compound; space group; case; method; volume [Å³/atom]; lab value
Mg2CdZnO4; P4/mmm; -; MACE-MPA-0 (machine-learned potential); 11; -
geikielite (MgTiO3); R-3, rhombohedral; (0001) plane strained biaxially by +1%; PBE; 11; unstrained MgTiO3 (R-3): volume 10.25 Å³/atom (diffraction)
monoclinic MnMoGe2 (manganese molybdenum germanide); P21, monoclinic; (001) plane strained biaxially by +2%; PBE; 15; -
rhombohedral MgZnHf2O6 (magnesium zinc hafnium oxide); R3, rhombohedral; -; r2SCAN; 11; -
monoclinic In3BP2As2; Pm, monoclinic; -; PET-OMat-S (machine-learned potential); 24; -
hexagonal Zr3Co3Ge2Si; P-6, hexagonal; -; PBEsol; 15; -
orthorhombic WMo intermetallic; Ama2, orthorhombic; (010) plane strained biaxially by +1.2%; EAM (force field); 17; -
Pb3SnTe4; P4/mmm; -1.2% biaxial strain in the (001) plane; PBE; 34; -